DFT results

With DFT (r2SCAN), we obtain for RhCoAl2 (Fm-3m) a density of states N(E) averaged over approximately E_F ± 0.2 eV of 0.338 states/eV per atom, an average band velocity magnitude at E_F of 4.040 10⁵ m/s, a shear modulus (VRH average) of 110.2 GPa, a Hill Young's modulus E_H of 280.4 GPa, an elastic constant C11 of 315.6 GPa and an elastic constant C12 of 150.3 GPa.
Calculations on Cu2CaGeTe4 (I-42m, no. 121) with DFT-PBEsol yield a V/N of 30 Å3/atom.
With DFT-PBEsol, we obtain for ordered Mg0.25Cd0.75Te (I-42m, no. 121) a V/N of 34 Å3/atom.
With DFT-PBEsol, we obtain for Pt2Cu3Ag3 (Fmmm, no. 69) a polycrystalline transverse sound velocity of 1.981 km/s and a θ_D from elastic constants of 273.8 K.
With DFT (r2SCAN), we obtain for Ba3PtAu2Sb3 (R32, no. 155) a density of states N(E) averaged over approximately E_F ± 0.2 eV of 0.208 states/eV per atom.
Calculations on HfFeIrIn (F-43m, no. 216) (ε_biax = +2.4% in the (110) plane, all other strains zero) with PET-MAD-S 1.6 (machine-learned potential) (remark: without LO-TO splitting) yield a highest optical phonon frequency at Γ of 204 cm^-1.
With rVV10, we obtain for Sb4S4I3Cl (Cm, no. 8) a harmonic average of the effective mass of holes over crystal directions of 1.234 m₀, a shear modulus (VRH average) of 10.60 GPa, a Hill Young's modulus E_H of 27.92 GPa and a Poisson's ratio (Voigt–Reuss–Hill average) of 0.317.
Calculations on chalcopyrite CuGaSe2 (I-42d) (+1.6% uniaxial strain along [100]) with hybrid DFT (HSE06) (remark: without LO-TO splitting) yield a highest optical phonon frequency at Γ of 245 cm^-1. In the lab, unstrained CuGaSe2 (chalcopyrite, I-42d) shows a highest zone-centre phonon of 273 cm⁻¹ (single crystal, E mode, Raman).
With WC, we obtain for K2ZrH6 (P-62m, no. 189) a harmonic average of the effective mass of holes over crystal directions of 2.696 m₀, a shear modulus (VRH average) of 23.72 GPa, a Hill Young's modulus E_H of 58.76 GPa, an elastic constant C11 of 66.64 GPa and an elastic constant C12 of 22.52 GPa.
Calculations on In2Al2Sb3As (R3m) with DFT-PBEsol (remark: without LO-TO splitting) yield a highest optical phonon frequency at Γ of 346 cm^-1.
Calculations on wurtzite gallium nitride (biaxial ε_∥ = +3%, (10-10) plane) with DFT-PBEsol yield a V/N of 12 Å3/atom. As measured, unstrained GaN (P63mc) has a volume of 11.52 Å³/atom (diffraction).
Calculations on AgPtCuAl (Pmmm) with OFR2 yield a density of states N(E) averaged over approximately E_F ± 0.2 eV of 0.367 states/eV per atom and an average band velocity magnitude at E_F of 7.086 10⁵ m/s.
Calculations on Sc3As2S (P-3m1) with hybrid DFT (HSE06) yield a compression modulus of 95 GPa.
Calculations on Ti4Pt4Sn3Si (Pmm2, no. 25) with DFT-PBEsol yield a shear modulus (VRH average) of 63.98 GPa, a Hill Young's modulus E_H of 169.0 GPa, a Poisson's ratio (Voigt–Reuss–Hill average) of 0.320, a longitudinal sound velocity v_l (polycrystalline) of 4.914 km/s and a polycrystalline transverse sound velocity of 2.526 km/s.
Calculations on LiSc2NbO6 (R3, no. 146) with DFT (r2SCAN) yield a lowest q = 0 optical phonon frequency ν_opt (minus sign if imaginary) of 167.2 cm^-1, a relative permittivity ε_r (electronic contribution, averaged over directions) of 4.292, a direction-averaged n(0) of 2.072 and a n_e − n_o of -0.070.
Calculations on A15 V3Au (Pm-3n, no. 223) (biaxial ε_∥ = +2.4%, (001) plane) with OFR2 yield a strain energy of 19.61 meV atom⁻¹ and a mean in-plane normal stress in the tension-positive convention of 9.377 GPa.
Calculations on ZnAg2TiS4 (I-4, no. 82) with hybrid DFT (HSE06) yield a calculated band gap of 2.1 eV.
Calculations on AlRhF6 (R-3, no. 148) (-1.5% [1-100] uniaxial strain) with DFT-PBEsol yield a lowest q = 0 optical phonon frequency ν_opt (minus sign if imaginary) of 161.8 cm^-1, a relative permittivity ε_r (electronic contribution, averaged over directions) of 2.965 and a direction-averaged n(0) of 1.722.
Calculations on In5Si (P2/m, no. 10) with DFT-PBEsol yield a density of states N(E) averaged over approximately E_F ± 0.4 eV of 0.476 states/eV per atom and a max. Γ phonon freq. (computed cell) of 212.9 cm^-1.
Calculations on BaRh2Mg3 (P6/mmm, no. 191) with DFT-PBEsol (remark: without LO-TO splitting) yield a highest optical phonon frequency at Γ of 340 cm^-1.
Calculations on Ga2Al3As5 (Cm) (at 1 GPa) with hybrid DFT (HSE06) yield a calculated min. direct gap of 2.343 eV.
Calculations on Sn2Ge3SeTe4 (R3m) with B3LYP yield a calculated band gap of 1.2 eV.
With DFT (r2SCAN), we obtain for ZrMo2N (P4/nmm, no. 129) a lowest q = 0 optical phonon frequency ν_opt (minus sign if imaginary) of 96.69 cm^-1.
With WC+SOC, we obtain for LaPtAu2 (I4/mmm) a density of states N(E) averaged over approximately E_F ± 0.2 eV of 0.447 states/eV per atom and an average band velocity magnitude at E_F of 4.672 10⁵ m/s.